Zn substituting for Ga (site 1 of 2) in InGa2As3 (P21) (1 in 8) was studied in PET-OMat-S (machine-learned potential), where its substitution energy equals 0.41 eV.
Within PET-OMat-S (machine-learned potential), a neutral hafnium monovacancy (VHf) in trigonal HfTaTe4 (hafnium tantalum telluride) (P-3m1) (24-site supercell, all Δμ = 0 relative to the elemental phases) (remark: doubtful: it includes the strain energy of another functional's geometry) is found to have an E_form of 3.82 eV.
beta-Si3N4(0001) (7.3 Å thin film) was studied in optB88-vdW (remark: doubtful: it includes the strain energy of another functional's geometry), where its surface energy equals 2.98 J/m2. As measured, Si3N4 (phase not stated) has a mean surface energy of 1.8 J/m² (powder, clean, not oxidised).
Within DFT-PBEsol, trigonal AlInCO (P3m1) is found to have a unit-cell edge length a of 3.473 Å, a c-axis length of 5.414 Å, a calculated density of 4.985 g/cm3, a mean NN distance of 1.999 Å, an avg. distance from In to its 4 NNs of 2.161 Å and an avg. distance from Al to its 4 NNs of 2.035 Å.
Within DFT-PBE, the (100) surface plane of orthorhombic IrNiSi2 (iridium nickel silicide) (Pmn21) (7.0 Å thin film) is found to have a surface energy of 1.98 J/m2.
The (110) surface of Pd (Fm-3m) (9.6 Å film) was studied in PET-MAD-S 1.6 (machine-learned potential), where its surface energy equals 1.85 J/m2. Experimentally, Pd (fcc, Fm-3m) has a mean surface energy of 2.1 J/m².
Within MACE-MPA-0 (machine-learned potential), trigonal In2GaAl3P6 (indium gallium aluminum phosphide) (P31m) is found to have a heat of formation of -0.44 eV per atom.
A neutral Hf vacancy (7-fold site) in CdHfO3 (Cm) (30-atom cell) was studied in r2SCAN+D3(BJ), where its theoretical largest spacing between adjacent energy levels near the Fermi level equals 1.971 eV and its theoretical E_LUMO − E_HOMO equals 0.103 eV.
HfN (Immm) was studied in PET-OMat-S (machine-learned potential), where its atomic volume equals 11.6 Å^3/atom. In the lab, HfN (Fm-3m) shows a volume of 11.53 Å³/atom (diffraction).
orthorhombic Zn2SeS(100) (Pmn21) (7.8 Å thin film) was studied in DFT-HSE06, where its valence band maximum below the vacuum level equals 6.67 eV.
Within DFT-PBEsol, trigonal GeSi3(11-20) (P3m1) (H-passivated thin film, t = 7.7 Å) is found to have an excess energy per unit surface area vs. the bulk and free H2 molecules of 0.223 J/m2.
R-phase BiFeO3 was studied in DFT-r2SCAN (remark: not the ground state), where its maximum local spin moment equals 4.168 Bohr magnetons. In the lab, it shows an ordered moment of 3.75 μB (R3c, for Fe).